K3PuP2S8 (P21/c): theory against experiment

Volume: lab: 26.30 Å³/atom (diffraction) | calculated: r2SCAN+rVV10 25.33 Å³/atom